Simulation summary

## KNO₃(112̄0) on a MgAl₂Se₄(0001) substrate
r2SCAN+rVV10 with HSE06 band edges results
valence offset (film less substrate): -2.28 eV
conduction offset (film less substrate): 0.819 eV

## InAlP₂(001) covered by Na
r²SCAN results
interface energy: -0.391 J/m²

## Ti₂AlN(0001)/ferroelectric orthorhombic HfO₂(100)
r2SCAN+rVV10 results
shortest distance across: 2.00 Å
interface dipole: 0.919 eV

## Tl(101̄0) contact on CdCl₂(0001), fit 2
r2SCAN+rVV10 with HSE06 band edges results
remark: this method failed a lab check: a barrier's change between two metals on one substrate
electron barrier: 0.0980 eV
hole barrier: 4.76 eV

## Ru(0001) on NbN(110)
r2SCAN+rVV10 results
work of separation: 4.29 J/m²
work of adhesion (at most twice the metal's surface energy): 4.29 J/m²
contact angle: 71.1 degrees
spacing: 2.06 Å

## Hf2Si in P6222
r²SCAN results
shear modulus: 106 GPa
Young's modulus: 256 GPa

## Ag(111)/Cr₂AlC(0001)
r2SCAN+rVV10 results
work of separation: 3.45 J/m²
shortest distance across: 2.82 Å
contact potential: -0.151 eV

## Ge(111) covered by Cu
r²SCAN results
interface energy: 0.876 J/m²

## NbSe₂ contact to 1L PtSe₂
r2SCAN+rVV10 results
unrelaxed work of separation: 0.303 J/m²
spacing: 3.27 Å
work function of the contact: 5.77 eV
change of vacuum level on adding the sheet: -0.334 eV

## GaN/Al₀.₃₇₅Ga₀.₆₂₅N heterostructure, strained to AlN (0001)
HSE06+SOC results
remark: this method failed a lab check: barrier for holes
hole barrier from the first layer into the second: 0.356 eV

## PtSe₂(0001)/Na₂Te(111)
r2SCAN+rVV10 results
remark: this method failed a lab check: work of separation
work of separation: 0.294 J/m²

## Ti₃PbCa₄O₁₂ in No. 2
r²SCAN results
shear modulus: 94 GPa
Young's modulus: 238 GPa

## P6/mmm YSi2(10-10) on F-43m ZnS(110)
r2SCAN+rVV10 results
shortest distance across: 2.48 Å
interface dipole: -0.583 eV

## Ta₅Ti₃C₄ in No. 160
r²SCAN results
density: 11.18 g/cm³
energy above competing phases: 116 meV/atom
cohesive energy: 7.63 eV/atom
states at Fermi level: 0.63 per eV per atom

## SnTi₆C₃ in No. 194
r²SCAN results
volume: 14 Å³ per atom

## NiCoSi₄ in No. 166
r²SCAN results
energy given off on taking up solid Cu: 0.02 eV per Cu atom
mass that the first step takes up as Cu: 221.1 %

## In0.4375Ga0.5625As0.9375Sb0.0625/Al0.6875Ga0.3125As0.5Sb0.5 on InP(001)
HSE06+SOC results
electron barrier from the first layer into the second: 1.03 eV
hole barrier from the first layer into the second: -0.00855 eV
calculated first layer's gap: 0.539 eV
calculated second layer's gap: 1.56 eV

## MgBr₂(0001) on a SrMg₂As₂(0001) substrate
r2SCAN+rVV10 with HSE06 band edges results
valence offset (film less substrate): -4.05 eV
conduction offset (film less substrate): -0.453 eV

## (311)-oriented ScLaSrSiO₆ surface in No. 216
r²SCAN results
remark: may be polar
surface energy: 2.0 J/m²

## TiAl(101)/ZnSe(110), fit 2
r2SCAN+rVV10 results
shortest distance across: 2.47 Å
interface dipole: 0.195 eV

## PbTiO3/NaTa0.25Sb0.75O3 on SrTiO3(001)
a dielectric-dependent hybrid+SOC results
hole barrier from the first layer into the second: 1.88 eV
calculated first layer's gap: 2.41 eV
calculated second layer's gap: 4.32 eV

## MgB₂C₂ in No. 64
r²SCAN results
shear modulus: 112 GPa
Young's modulus: 274 GPa

## δ-NbN(100)/BaNb₄O₆(001)
r2SCAN+rVV10 results
work of separation: 1.35 J/m²
shortest distance across: 2.29 Å
contact potential: 0.0661 eV

## Hf2TiHg3B4 in P-3m1
PBEsol results
density: 12.68 g/cm³
energy above competing phases: 8 meV/atom
states at Fermi level: 0.27 per eV per atom

## CrB-type TaB
r²SCAN results
volume: 11 Å³ per atom
measured: volume = 11.21 Å³/atom (diffraction)

## Nb₂GaC(0001) contact on AlGaN₂(100) [wurtzite (11-20)]
r2SCAN+rVV10 with HSE06 band edges results
remark: this method failed a lab check: a barrier's change between two metals on one substrate
electron barrier: 1.56 eV
hole barrier: 2.83 eV

## tetragonal ZrO₂(100) on a CuGaS₂(110) substrate
r2SCAN+rVV10 with HSE06 band edges results
valence offset (film less substrate): -2.85 eV
conduction offset (film less substrate): 0.664 eV

## bcc W(100)/BaZrO₃(100)
r2SCAN+rVV10 results
shortest distance across: 2.00 Å
interface dipole: 1.31 eV

## GaZn₂Ti₅N₂ in No. 187
r²SCAN results
formation energy: -1.0 eV per atom

## ZnO/Mg₀.₁₈₇₅Zn₀.₈₁₂₅O heterostructure, strained to Cd₀.₂₅Zn₀.₇₅O (0001)
HSE06+SOC results
electron barrier from the first layer into the second: 0.258 eV
calculated first layer's gap: 2.47 eV
calculated second layer's gap: 2.87 eV

## ZnWO₄(010) on a SiC₂N₄(100) substrate
r2SCAN+rVV10 with HSE06 band edges results
valence offset (film less substrate): -1.39 eV
conduction offset (film less substrate): -2.60 eV

## LuB₃ in No. 38
r²SCAN results
density: 8.30 g/cm³
cohesive energy: 6.32 eV/atom
states at Fermi level: 0.145 per eV per atom